Compound; Space group; Case; Functional; Remark; Volume [Å³ per atom]; experiment
cubic Hf3N4; I-43d; -; DFT-LDA; -; 10.2; volume 10.75 Å³/atom (diffraction)
rhombohedral CoNiSi4; No. 166; under biaxial strain of -1% in the (10-10) plane; CHGNet 0.3.0 (machine-learned potential); -; 13.0; -
monoclinic MgSnO2; No. 11; +0.5% [010] uniaxial strain; LAK; -; 16.9; -
LiCrTiO4; Imma; +2.4% biaxial strain in the (010) plane; DFT (PBEsol); -; 10.4; -
orthorhombic ordered In0.875Al0.125As; No. 25; -; PET-OMAD-S (machine-learned potential); -; 27.5; -
orthorhombic Mn2Fe3Pd7; No. 69; -; r2SCAN meta-GGA; not the ground state; 14.5; -
monoclinic Rb2Mn2FeO4; No. 15; -; PBE+U; -; 17.0; -
tetragonal ordered InP0.5As0.5; No. 115; -; GFN1-xTB (tight binding); -; 27.2; -
HfZrTi2Si4; Pmmm; -; PET-MAD-S 1.6 (machine-learned potential); -; 16.1; -
Zn2As2O7; C2/m; -; PET-OMat-S (machine-learned potential); -; 12.5; Zn2As2O7 (C2/c): volume 12.13 Å³/atom (240 K, diffraction)
tetragonal GeC3; No. 115; -; PET-OMAD-S (machine-learned potential); -; 8.5; -
tetragonal bismuth tetroxide; No. 136; external pressure of 8 GPa; LAK; -; 15.0; BiO2 (P21/m) at ambient pressure: volume 23.80 Å³/atom (298 K, diffraction)
rhombohedral SnGeSb4Te8; No. 166; external pressure of 1.5 GPa; DFT-LDA; -; 29.5; -
tetragonal ordered Mg0.5Zn0.5O; No. 122; under biaxial strain of -1% in the (100) plane; DFT (PBEsol); -; 11.8; -
W2S3Se; Pmm2; -; PBE+D3(BJ); -; 18.0; -
ZrTiSi2; Cmmm; -; DFT (PBEsol); -; 15.8; -